With rMS-RPBEl, we obtain for 1T-TaS$_{2}$ [P$\bar{3}$m1, #164] (-2.25% uniaxial strain along [11-20], other dimensions held) an average DOS within approximately ±0.2 eV of the Fermi level of 0.465 states/eV per atom and an average v$_{F}$ of 5.628 10⁵ m/s.
With r2SCAN+rVV10, we obtain for Al$_{4}$Cu$_{5}$Ru [P3m1, #156] an average DOS within approximately ±0.2 eV of the Fermi level of 0.391 states/eV per atom, a near-E$_{F}$ spin polarization of 1.61 % and a largest single-site spin moment (m$_{max}$) of 1.035 μ_B.
Calculations on Al$_{2}$Co$_{4}$FeMo [R$\bar{3}$m, #166] with DFT (PBEsol) yield an average DOS within approximately ±0.2 eV of the Fermi level of 0.574 states/eV per atom and a largest single-site spin moment (m$_{max}$) of 2.759 μ_B.
Calculations on Co5RhPt2 [P3m1] with DFT (PBEsol) yield an average DOS within approximately ±0.2 eV of the Fermi level of 0.953 states/eV per atom and a near-E$_{F}$ spin polarization of -39.43 %.
Calculations on VZnBi [I4/mmm] with r2SCAN-L (remark: doubtful: the average over energy may be far from the value at the Fermi level itself, and can even change the other way) yield an average DOS within approximately ±0.2 eV of the Fermi level of 0.695 states/eV per atom.
With SCAN, we obtain for LaFeCuAl5 [Imm2] an average DOS within approximately ±0.2 eV of the Fermi level of 0.477 states/eV per atom.
With HSE06 hybrid DFT, we obtain for SnGe$_{3}$C$_{2}$ [P3m1, #156] an average DOS within approximately ±0.2 eV of the Fermi level of 0.099 states/eV per atom.
With rSCAN, we obtain for Pt$_{6}$NiFe [I4/mmm, #139] an average DOS within approximately ±0.2 eV of the Fermi level of 0.621 states/eV per atom, a near-E$_{F}$ spin polarization of -27.59 % and a largest single-site spin moment (m$_{max}$) of 3.422 μ_B.
Calculations on NbTaSe$_{8}$ [P422, #89] with r2SCAN meta-GGA yield an average DOS within approximately ±0.2 eV of the Fermi level of 0.241 states/eV per atom.
With WC, we obtain for Rh5Pd [P-3m1] an average DOS within approximately ±0.2 eV of the Fermi level of 1.461 states/eV per atom.
With HISS, we obtain for fcc Co (-1% uniaxial strain along [001]) an average DOS within approximately ±0.2 eV of the Fermi level of 0.425 states/eV per atom, a near-E$_{F}$ spin polarization of -57.94 % and a largest single-site spin moment (m$_{max}$) of 1.943 μ_B. When Co (cubic close-packed (fcc), nanocrystalline, Fm-3m) is measured, the ordered moment is 1.8 μB (film, 21.6 nm, for Co, 300 K, SQUID magnetometry).
With r2SCAN meta-GGA, we obtain for Ga$_{3}$PtMg$_{3}$Ge$_{2}$ [P$\bar{6}$2m, #189] an average DOS within approximately ±0.2 eV of the Fermi level of 0.165 states/eV per atom.
Calculations on CaLaSe2 [P4/mmm] (+0.75% biaxial strain in the (001) plane) with r2SCAN meta-GGA yield an average DOS within approximately ±0.2 eV of the Fermi level of 0.357 states/eV per atom, an average v$_{F}$ of 6.851 10⁵ m/s, a strain energy per atom of 1.580 meV per atom and a mean biaxial stress (tension positive) of 1.187 GPa.
With SCAN, we obtain for Pt$_{5}$Mo [P$\bar{6}$2m, #189] an average DOS within approximately ±0.2 eV of the Fermi level of 1.146 states/eV per atom.
Calculations on CuAg [P4/mmm, #123] with PBEsol+SOC yield an average DOS within approximately ±0.2 eV of the Fermi level of 0.288 states/eV per atom.
With optB88-vdW, we obtain for Pt$_{4}$YCa$_{3}$ [I4/mmm, #139] an average DOS within approximately ±0.2 eV of the Fermi level of 0.309 states/eV per atom.